r²SCAN predicts that a (110)-oriented surface of SrAl<sub>4</sub> [No. 139] has a work function Φ of 3.71 eV. As measured, SrAl4 (body-centred tetragonal, I4/mmm) has a work function of 3.05 eV (film, (001) face, UPS secondary electron cutoff).